DFT (PBE) gives a BaHfZn₂(110) slab [P4/mmm] (thickness t = 5.0 Å) (remark: doubtful) an average DOS within approximately ±0.2 eV of the Fermi level of 0.622 states/eV per atom.
In the lab, AlLiO2 (P41212) shows a volume of 10.52 Å³/atom (diffraction). MACE-MPA-0 (machine-learned potential) gives alpha-AlLiO₂ a mean atomic volume of 8.3 Å^3/atom.
PBE+D3 predicts that AlBa₂Sb [Amm2] (remark: doubtful: it includes the strain energy of another functional's geometry) has a ΔEf of -0.64 eV/atom.
DFT (PBE) predicts that a GePdPtSi(100) slab [Pmn2₁] (thickness t = 5.4 Å) has a work function Φ of 4.65 eV.
PET-MAD-S 1.6 (machine-learned potential) gives a wurtzite AgBr(112̄0) slab [P6₃mc] (thickness t = 13.1 Å) a specific surface energy of 0.09 J m-2.
PET-OMAD-S (machine-learned potential) predicts that Vac_Te⁰ (next to 1 Sn and 2 Zr) in a sheet of SnTe₄Zr (36-atom supercell, referenced to the pure elements) has a formation enthalpy of 0.72 eV.
r2SCAN meta-GGA predicts that ordered Sn₀.₅Si₀.₅O₂ [P2₁] has a lattice parameter a of 5.321 Å, a b of 4.244 Å and a c-axis lattice parameter of 7.736 Å.
PET-OMat-S (machine-learned potential) predicts that Ni₃PdPt₄Si₈ [Pm] has a mean atomic volume of 14.1 Å^3/atom.
DFT (PBEsol) gives PSbSr [P4/nmm] (remark: doubtful) an average DOS within approximately ±0.4 eV of the Fermi level of 0.230 states/eV per atom.
DFT (PBEsol) predicts that a MnP-type NiSi(001) slab [Pnma] (thickness t = 13.8 Å) has an average DOS within approximately ±0.2 eV of the Fermi level of 0.400 states/eV per atom.
PET-OMat-S (machine-learned potential) gives Si_Co⁰ in Co₂NiSi₆ [Immm] (36-atom supercell, referenced to the pure elements) a formation enthalpy of 3.30 eV.
PBE+D3(BJ) predicts that a nanosheet of alpha-BrHfN (3L) has a valence band maximum below the vacuum level of 6.09 eV.
DFT (PBE) predicts that Co₂NiRuSi₈ [I4/mmm] (remark: doubtful: it includes the strain energy of another functional's geometry) has an alloy formation enthalpy from the P4/mmm parent compounds CoNiSi₄ and CoRuSi₄ of 1.907 meV atom⁻¹.
LAK predicts that Te_As in AsK₂Mg₂Sb [C2/c] (on 1 of 4 sublattice sites) (remark: doubtful: it includes the strain energy of another functional's geometry) has a ΔE_sub of 0.77 eV.
DFT-LDA predicts that a neutral Ga vacancy in InGaZnO4 [R3m] (28-atom cell) has a total spin magnetic moment of the cell of 3 μB and a maximum site-projected spin moment of 0.371 μB.
DFT (PBE) gives AgAu₂In₂Pd₅ [Pm] (remark: doubtful: it includes the strain energy of another functional's geometry) an alloy formation enthalpy from the R3m parent compounds AuAg₃In and AuPd₃In of -38.70 meV atom⁻¹.
DFT (PBE) gives Vac_Se⁰ (next to 3 Bi) in a sheet of Bi₃SbSe₃Te₃ (simulation box of 20 atoms) an electron affinity χ of 4.50 eV.
DFT (PBE) predicts that an AlB2-type CaGa₂(112̄0) slab (thickness t = 10.8 Å) has an average nearest-neighbor distance of 2.789 Å, a film thickness t from the outermost nuclear positions of 9.075 Å and a shortest interatomic distance d_min of 2.532 Å.
DFT (PBEsol) predicts that a HfNTi(010) slab [Cmmm] (thickness t = 15.0 Å) has a specific surface energy of 2.85 J m-2.
HSE06+D3(BJ) gives In3P2As [P3m1] a computed largest gap near EF of 0.815 eV and a computed gap between the highest occupied and lowest unoccupied levels of 0.815 eV.
DFT (PBEsol) predicts that the (11-20) surface of VGe2Sb [R3m] (3.6 Å film) has a valence band maximum below the vacuum level of 4.78 eV.
DFT (PBEsol) predicts that Vac_Si⁰ (next to 2 C) in CGe₃Si₂ [Cm] (36-atom supercell, referenced to the pure elements) has a formation enthalpy of 1.90 eV.
In the lab, the (110) surface of AlSb (F-43m) shows an electron affinity of 3.65 eV (single crystal, (110) face, photoelectric threshold minus gap). PBEsol+D3(BJ) gives an AlSb(110) slab [F4̄3m] (thickness t = 4.4 Å) an electron affinity χ of 3.81 eV.
DFT (PBE) predicts that the (100) surface of PdNiSi2 [Pmn21] (10.2 Å film) has an average DOS within approximately ±0.2 eV of the Fermi level of 0.383 states/eV per atom.
When bulk ZnS (2H, P63mc) is measured, the band gap is 3.91 eV (2 K, gap at Gamma). HSE06 hybrid DFT predicts that the (11-20) surface of wurtzite ZnS [P63mc] (3.8 Å film) has a computed E_gap of 4.32 eV.
PET-OMat-S (machine-learned potential) predicts that Al₄BiSb₃W₄ [Imm2] has a ΔEf of 0.22 eV/atom.
DFT (PBE) predicts that As₄CdGa₄Se [R3m] has a lattice parameter a of 4.104 Å, a c-axis lattice parameter of 51.06 Å, a density of 5.151 g/cc, an average nearest-neighbor distance of 2.506 Å and a shortest interatomic distance d_min of 2.463 Å.
r2SCAN meta-GGA predicts that the (100) surface of SrCu2O3 [Cmmm] (7.8 Å film) has a specific surface energy of 0.95 J m-2.
DFT (PBEsol) predicts that the (010) surface of GeSi2N4 [P21/m] (7.4 Å film) has an electron affinity χ of 4.89 eV.
DFT (PBE) predicts that a sheet of 1T-HfS2 [P-3m1] (1 layer) has a conduction-band effective mass of 0.39 m_0.
DFT-LDA gives Vac_Te⁰ (site 2 of 3) in ordered MoS₀.₅Te₁.₅ [P3m1] (simulation box of 24 atoms) a computed gap between the highest occupied and lowest unoccupied levels of 0.071 eV.
DFT (PBE) gives Te_Se (next to 4 Mg and 2 Zn) in ordered Mg₀.₅Zn₀.₅Se [P4/mmm] (on 1 of 16 sublattice sites) an average DOS within approximately ±0.4 eV of the Fermi level of 0.119 states/eV per atom.